Formula	Symmetry	Theory	Remark	Result	lab value
CsKNi(CN)4	C2/c	DFT (r2SCAN)	-	volume 19.5 Å³/atom	CsKNi(CN)4 (P-1): volume 21.97 Å³/atom (diffraction)
AuVNb	No. 8	DFT (r2SCAN)	-	density of states at the Fermi level with spin-orbit coupling 0.73 per eV per atom	-
InRuMg	No. 63	DFT (r2SCAN)	-	real dielectric function ε1(633 nm) 9.0; Im(ε) at 633 nm 18	-
Sn2AlLa5	No. 140	DFT (r2SCAN)	-	spontaneous magnetization 0.082 T; DOS spin polarization at EF 36 %	-
Li6Pt2O7	P-1	DFT (r2SCAN)	-	volume 9.7 Å³/atom	-
Ga3Nb2Ti4C3	No. 15	DFT (r2SCAN)	-	EFG Vzz (Nb) 4.28 ×10²¹ V/m²; EFG asymmetry parameter η at the Nb site 0.15; modulus of the niobium nuclear quadrupole coupling e²Qq/h 33.1 MHz; highest-frequency Nb NQR line 5.51 MHz	-
AuPd3Hf2	No. 99	DFT (r2SCAN)	-	modulus of rigidity 66.6 GPa; tensile modulus 177 GPa; Poisson's ratio ν 0.33; density 14.1 g/cc; bulk modulus (K) 175 GPa; universal anisotropy index A^U 0.86	-
HgNa4Sb2	No. 166	r²SCAN with spin–orbit coupling	-	magnitude of the valence-band spin splitting 0.00 meV; valence-band spin-splitting coefficient α 0.00 eV Å; SOC-induced conduction-band spin splitting 0.00 meV; CB spin-splitting coefficient α 0.00 eV Å	-
UCuTlSe4	No. 11	r²SCAN+rVV10	-	density of states at the Fermi level with spin-orbit coupling 0.17 per eV per atom	-
VTa2B2	No. 127	DFT (r2SCAN)	metallic, and in good metals electrons carry most of the heat	carrier thermal conductivity at 300 K according to the Wiedemann–Franz law 77 W m⁻¹ K⁻¹; B/G 1.32; longitudinal acoustic velocity 6.70 km s⁻¹; transverse elastic wave velocity vt 4.11 km s⁻¹; average speed of sound 4.54 km s⁻¹; Debye temperature (ΘD) 596 K; minimum lattice contribution to the thermal conductivity 1.6 W m⁻¹ K⁻¹	-
AlCaCsTe3	No. 63	r²SCAN+rVV10	-	mean atoms-in-molecules (AIM) basin volume for Cs 40.3 Å^3; mean atoms-in-molecules (AIM) basin volume for Ca 14.4 Å^3; mean atoms-in-molecules (AIM) basin volume for Al 8.8 Å^3; mean atoms-in-molecules (AIM) basin volume for Te 53.4 Å^3	-
CuPt3La2Sb4	No. 115	DFT (r2SCAN)	-	formation enthalpy -0.90 eV/atom	-
WTi2Mg	No. 123	DFT (r2SCAN)	-	mean atoms-in-molecules (AIM) basin volume for Mg 8.2 Å^3; mean atoms-in-molecules (AIM) basin volume for Ti 15.2 Å^3; mean atoms-in-molecules (AIM) basin volume for W 29.3 Å^3	-
Ba2YAlSe5	P-1	r²SCAN+rVV10	-	mean atoms-in-molecules (AIM) charge on Ba 1.47 e; mean atoms-in-molecules (AIM) charge on Y 1.96 e; mean atoms-in-molecules (AIM) charge on Al 2.22 e; mean atoms-in-molecules (AIM) charge on Se -1.43 e	-
AlTaPt2	No. 123	DFT (r2SCAN)	-	reflectivity at 450 nm 42 %; reflectivity at 550 nm 47 %; reflectivity at 633 nm 55 %; reflectivity at 650 nm 58 %	-
Al2GaZn9	No. 123	DFT (r2SCAN)	-	Zn 3d projected DOS at the Fermi level (states/eV per Zn atom) 0.011; Ga 4s projected DOS at the Fermi level (states/eV per Ga atom) 0.078; Ga 4p projected DOS at the Fermi level (states/eV per Ga atom) 0.38; Al 3p projected DOS at the Fermi level (states/eV per Al atom) 0.38	-
ThOSe	P4/nmm	DFT (r2SCAN)	-	EFG Vzz (Th) 12.0 ×10²¹ V/m²; EFG asymmetry parameter η at the Th site 0.00; modulus of the thorium nuclear quadrupole coupling e²Qq/h 901 MHz; highest-frequency Th NQR line 270 MHz; EFG Vzz (O) 0.27 ×10²¹ V/m²; EFG asymmetry parameter η at the O site 0.00	-
PuTlK2Br6	No. 14	r²SCAN+U	-	closest Pu–Br contact distance 2.88 Å; closest Tl–Br contact distance 3.24 Å; closest K–Br contact distance 3.30 Å	-
Ni7VSb2As2	No. 139	DFT (r2SCAN)	-	mean atoms-in-molecules (AIM) charge on V 1.16 e; mean atoms-in-molecules (AIM) charge on Ni -0.20 e; mean atoms-in-molecules (AIM) charge on Sb 0.27 e; mean atoms-in-molecules (AIM) charge on As -0.16 e	-
ThIn2BaTe4	No. 10	r²SCAN+rVV10	-	energy offset between the first and second valence bands 1.05 eV	-
filled skutterudite LaOs4P12	Im-3	DFT (r2SCAN)	-	DOS at EF 0.30 per eV per atom	-
Rh5NbTi6	No. 71	DFT (r2SCAN)	-	spectral position of the reflectivity minimum 420 nm; reflectivity at the dip wavelength 48 %	-
Bi2Ga4In5	No. 12	DFT (r2SCAN)	-	spectral width of the hyperbolic regime 0.00 eV; average imaginary part of the interband relative permittivity (800–2500 nm) 76	-
SrFe2AsP	I4mm	DFT (r2SCAN)	-	n(P 3p) per atom summed over filled states 4.3; centre of gravity of the occupied P 3p states with respect to the Fermi energy -3.87 eV	-